DFT results

Within revPBE, Sn2Cu3Ag3 (space group Pm, no. 6) (biaxial ε_∥ = -1.5%, (001) plane) (remark: doubtful) is found to have a strain energy of 3.423 meV/atom.

Within r2SCAN+D3(BJ), Ga8Te3Se3S2 (space group Pm, no. 6) is found to have a volume of 26 Å³ per atom.

cubic Laves phase W2Zr was studied in PW91+SOC, where its theoretical electronic band gap equals 0.0 eV. When it is measured, the band gap is 0 eV (a metal, no gap).

Within DFT-PBE, Pb2SO5 (space group C2/m) is found to have an orientationally averaged effective hole mass (harmonic average) of 1.976 m_0.

Within DFT-PBE, TaHfC2 (space group R-3m, no. 166) is found to have an E_f of -0.9 eV atom⁻¹.

Within SevenNet-0+D3(BJ) (machine-learned potential), PTaF8 (space group Cmmm) (at 1.5 GPa) is found to have a volume of 13 Å³ per atom.

Within CHGNet 0.3.0+D3(BJ) (machine-learned potential), a two-dimensional (2D) nanosheet of MoTe2 (-0.8% in-plane uniaxial strain perpendicular to the shortest lattice vector) (remark: without LO-TO splitting) is found to have a maximum zone-center phonon frequency (no LO-TO splitting) of 252 1/cm.

Within DFT-PBE, BaAl4Si3 (space group P4/mmm) is found to have a density of 3.144 g/cm³, an average distance from each atom to its closest neighbor of 2.689 Å, a cell parameter a of 4.345 Å, a cell length c of 9.219 Å and an average Al-site bond length (11 nearest neighbors) of 3.009 Å.

CdMg5O6 (space group C2/m, no. 12) (biaxial ε_∥ = +0.75%, (001) plane) was studied in DFT-PBEsol, where its volume equals 10 Å³ per atom.

L12 Cu3Au was studied in DFT-PBE (remark: doubtful), where its mean carrier speed at the Fermi energy equals 8.476 10⁵ m/s.

Within PET-OMat-S (machine-learned potential), Ru (biaxial ε_∥ = -0.5%, (0001) plane) is found to have a volume of 14 Å³ per atom. As measured, unstrained Ru (P63/mmc) has a volume of 13.55 Å³/atom (diffraction).

B2 AuZn (space group Pm-3m) was studied in DFT-PBEsol, where its volume equals 15 Å³ per atom. Experimentally, it has a volume of 15.48 Å³/atom (diffraction).

Within vdW-DF-cx, Mg7Li (space group P-6m2) is found to have a density of states within about 0.2 eV of the Fermi energy of 0.383 states/eV per atom.

AlGaLi2O4 (space group C2/m, no. 12) was studied in PET-MAD-S 1.6 (machine-learned potential), where its volume equals 8 Å³ per atom.

Within r2SCAN+rVV10, PbGeO3 (space group Cmcm) is found to have a G_VRH of 71.58 GPa, an E_Hill of 179.9 GPa and a Poisson's ratio (Voigt–Reuss–Hill average) of 0.256.

Within DFT (LDA), CsCl-type LaTe is found to have a theoretical electronic band gap of 0.0 eV. In experiments on LaTe (NaCl type, Fm-3m), the band gap is 0 eV (a metal, no gap).

Li3SrGaTe4 (space group P-43m) was studied in SevenNet-0+D3(BJ) (machine-learned potential), where its volume equals 31 Å³ per atom.

Within DFT-PBE, ZrTi2Ba3O9 (space group Cmmm, no. 65) (biaxial ε_∥ = -0.8%, (001) plane) is found to have an average electron effective mass of 0.67 m_0.

Sr2PbTiO6 (space group I4/m) was studied in SevenNet-0 (machine-learned potential), where its lowest Γ-point phonon frequency excluding acoustic modes (imaginary reported as negative) equals -77.66 1/cm.

Within PET-MAD-S 1.6+D3(BJ) (machine-learned potential), GeSSe (space group P3m1, no. 156) is found to have a volume of 21 Å³ per atom.

Within DFT-HSE06, RuZr2Sr3O9 (space group P4/mmm, no. 123) is found to have a theoretical electronic band gap of 0.0 eV.

Within DFT-PBE, In2BiYO6 (space group P-3m1, no. 164) (biaxial ε_∥ = +3%, (0001) plane) is found to have a theoretical E_g^dir of 2.356 eV.

ScTiLa2O6 (space group P4/mmm, no. 123) was studied in DFT-PBEsol, where its theoretical electronic band gap equals 0.0 eV.

Within PET-OMAD-S (machine-learned potential), hcp Sr (space group P63/mmc) is found to have a Θ_D (elastic) of 132.2 K. Experiment gives Sr (Fm-3m) a Debye temperature of 147 K (low temperature).

Within DFT-PBE, CoGe3 (space group P42/mnm, no. 136) is found to have an E_f of 0.1 eV atom⁻¹.

Within PBE+D3(BJ), Nb2TaSe6 (space group C2/m, no. 12) is found to have a density of states within about 0.2 eV of the Fermi energy of 0.443 states/eV per atom.

Within rev-vdW-DF2, WNbS2Se2 (space group P-6m2, no. 187) (+3% (0001) biaxial strain, out-of-plane dimension fixed) is found to have a density of states within about 0.2 eV of the Fermi energy of 0.458 states/eV per atom.

La2Ni2Ga3Al (space group Amm2) was studied in MACE-MPA-0 (machine-learned potential), where its G_VRH equals 41.26 GPa, its E_Hill equals 104.6 GPa, its Poisson's ratio (Voigt–Reuss–Hill average) equals 0.268, its polycrystalline longitudinal sound velocity equals 4.484 km/s, its S-wave velocity of the polycrystalline material equals 2.526 km/s and its Θ_D (elastic) equals 306.9 K.

Fe3Y (space group R-3m, no. 166) (biaxial ε_∥ = +2%, (0001) plane) was studied in DFT-PBEsol, where its cell parameter a equals 5.081 Å, its cell length c equals 23.50 Å, its density equals 7.295 g/cm³, its average distance from each atom to its closest neighbor equals 2.534 Å, its shortest center-to-vertex distance in the Y coordination polyhedron equals 2.918 Å and its longest Y bond length in the first coordination shell equals 3.337 Å. In the lab, unstrained Fe3Y (PuNi3 type, R-3m) shows a = 5.133, c = 24.6 Å.

Within DFT-PBEsol, LaYAl2O6 (space group I-42m) (+0.5% uniaxial strain along [001]) is found to have a strain energy of 0.214 meV/atom and an applied uniaxial stress (σ > 0 for tension) of 1.485 GPa.

Within DFT (LDA), Ta2LuLaO8 (space group C2, no. 5) (-3.6% (100) biaxial strain, out-of-plane dimension fixed) is found to have an average electron effective mass of 1.48 m_0.

Lu2Ba3S6 (space group I4/mmm, no. 139) was studied in PET-OMAD-S (machine-learned potential), where its lowest Γ-point phonon frequency excluding acoustic modes (imaginary reported as negative) equals 24.47 1/cm.